First-principles data

According to r²SCAN+rVV10, monoclinic NaGaSb$_{2}$ [P2$_{1}$/c, monoclinic] has a density of 4.61 g/cm³ and a cohesion energy of 2.72 eV per atom.
According to DFT (r2SCAN), tetragonal Sc$_{4}$TiN$_{5}$ [I4/mmm, tetragonal] (remark: 100% if the elements aren't told apart) has a Wulff area fraction of the main facet family of 67 %.
At the DFT (r2SCAN) level, Zr2Co2Ga3Al7 [Cmm2] shows a shear modulus G of 82 GPa and an E of 201 GPa.
At the DFT (r2SCAN) level, orthorhombic LaNb$_{8}$O$_{14}$ [Pbam, orthorhombic] shows a shear modulus G of 106 GPa and an E of 271 GPa.
At the DFT (r2SCAN) level, orthorhombic Ru$_{3}$Al$_{2}$Si [Cmmm, orthorhombic] shows an average formation energy E$_{f}$ for a vacancy set of 2.21 eV.
According to DFT (r2SCAN), PaSnGe [Cmcm] has a formation energy of -0.39 eV per atom.
According to hybrid DFT (HSE06), BaSr3In2O6Cl2 [Pm] has a theoretical smallest valence-to-conduction band separation at the same k-point of 3.16 eV and a theoretical E$_{g}$ (with SOC) of 3.08 eV.
At the DFT (r2SCAN) level, triclinic HgGaO$_{2}$ [P$\bar{1}$, triclinic] shows a density of 9.41 g/cm³, a formation energy with respect to competing phases of 19 meV/atom and a cohesion energy of 3.63 eV per atom.
According to band alignment in G0W0 (on r²SCAN's bands), the (001) surface of Ba6Ga2TeO12 [C2/m] has a G₀W₀ ionization energy (IE) of the lowest-energy facet of 4.67 eV and an EA (G0W0) of 0.04 eV.
According to r²SCAN+rVV10, monoclinic VSbO$_{5}$ [P2$_{1}$/c, monoclinic] has a theoretical E$_{g}$ of 1.66 eV.
According to r²SCAN+rVV10, HfNb3S2 [P4mm] has a density of 8.18 g/cm³, a formation energy with respect to competing phases of 70 meV/atom, a cohesion energy of 6.46 eV per atom and a density of states at the Fermi level of 0.50 per eV per atom.
At the DFT (r2SCAN) level, the (114) surface plane of tetragonal RhPd$_{3}$ZnIn$_{3}$ [P4/nmm, tetragonal] shows a specific surface energy of 1.04 J/m2.
At the DFT (r2SCAN) level, tetragonal Mg$_{2}$IrB$_{2}$ [P4/mbm, tetragonal] shows a formation energy of -0.19 eV per atom.
At the hybrid DFT (HSE06) level, BaYCuSe3 [P21/m] shows a theoretical E$_{g}$ of 1.50 eV.
At the DFT (r2SCAN) level, the (001) surface plane of tetragonal Ti$_{4}$Co$_{2}$Au$_{2}$Zn [I4/mmm, tetragonal] (slab: large) shows a ΔE_H* (r2SCAN) of 0.02 eV, an OH adsorption energy (r2SCAN) of 0.07 eV and a difference in adsorption energy (H minus OH) at the r2SCAN level of -0.06 eV.
At the DFT (r2SCAN) level, the (100) surface plane of cubic Pd$_{3}$AuB [Pm$\bar{3}$m, cubic] shows a specific surface energy of 1.24 J/m2.
According to hybrid DFT (HSE06), tetragonal Hf$_{3}$SiO$_{8}$ [I$\bar{4}$2m, tetragonal] has a theoretical smallest valence-to-conduction band separation at the same k-point of 6.56 eV, a theoretical E$_{g}$ (with SOC) of 6.30 eV, a density of 9.07 g/cm³ and a formation energy with respect to competing phases of 65 meV/atom.
According to DFT (r2SCAN), the (201) surface of VFe5CoPd [P4/mmm] has a specific surface energy of 2.42 J/m2.
According to DFT (r2SCAN), the (0001) surface of Ba4Ce2BiNbO12 [R-3] (remark: may be polar) has a specific surface energy of 1.52 J/m2.
At the DFT (r2SCAN) level, BaZr2GeO [P4/nmm] shows a formation energy of -1.47 eV per atom.
At the hybrid DFT (HSE06) level, SiB3 [Imma] shows a theoretical E$_{g}$ of 2.15 eV. When it is measured, the band gap is 2.0 eV (diffuse reflectance).
At the hybrid DFT (HSE06) level, monoclinic WMoO$_{6}$ [P2$_{1}$/m, monoclinic] shows a theoretical E$_{g}$ of 2.71 eV.
At the hybrid DFT (HSE06) level, hexagonal silicon monotelluride (SiTe) [P6$_{3}$mc, hexagonal] shows a theoretical E$_{g}$ of 0.00 eV. As measured, SiTe (amorphous) has an optical gap of 1.24 eV (mobility edge to mobility edge transition, pump-probe reflectivity).
At the HSE06+D3 level, rhombohedral Y$_{2}$NiBi$_{2}$ [R3m, rhombohedral] shows a density of 8.84 g/cm³ and a formation energy with respect to competing phases of 19 meV/atom.
According to r²SCAN+rVV10, tetragonal Ca$_{7}$PbSe$_{6}$S$_{2}$ [P4/mmm, tetragonal] has a density of 4.17 g/cm³, a formation energy with respect to competing phases of 24 meV/atom and a cohesion energy of 4.70 eV per atom.
At the r²SCAN+D4 level, trigonal TiP$_{2}$O$_{6}$F$_{2}$ [P$\bar{3}$m1, trigonal] shows a density of 2.90 g/cm³ and a formation energy with respect to competing phases of -26 meV/atom.
According to hybrid DFT (HSE06), orthorhombic GeSeS [Pmmn, orthorhombic] has a theoretical smallest valence-to-conduction band separation at the same k-point of 1.39 eV and a theoretical E$_{g}$ (with SOC) of 1.03 eV.
At the hybrid DFT (HSE06) level, triclinic AgV$_{2}$F$_{7}$ [P$\bar{1}$, triclinic] shows a theoretical E$_{g}$ of 2.48 eV.
At the DFT (r2SCAN) level, orthorhombic Ti$_{2}$TaC$_{3}$ [Cmmm, orthorhombic] shows a shear modulus G of 222 GPa and an E of 532 GPa.
At the DFT (r2SCAN) level, tetragonal KLaVO$_{4}$ [P4/nmm, tetragonal] shows a volume per atom of 13.8 Å³ per atom.
According to LDA against the same mixture relaxed again, orthorhombic W$_{2}$MoAu$_{2}$Si$_{5}$ [Pmmn, orthorhombic] (compare: mixture) has a LDA energy relative to the mixture of competing phases of 40 meV/atom.
At the DFT (r2SCAN) level, Hf6O11S [P21/c] shows an average surface energy of the equilibrium crystal shape of 0.97 J/m2, a Wulff area fraction of the main facet family of 56 %, a flatness of the Wulff construction of 2.62, an elongation of the crystal's equilibrium form of 1.08, an equilibrium crystal shape (ECS) sphericity Ψ of 0.76 and an E$_{f}$ of a 5 nm nanoparticle of -3.495 eV per atom.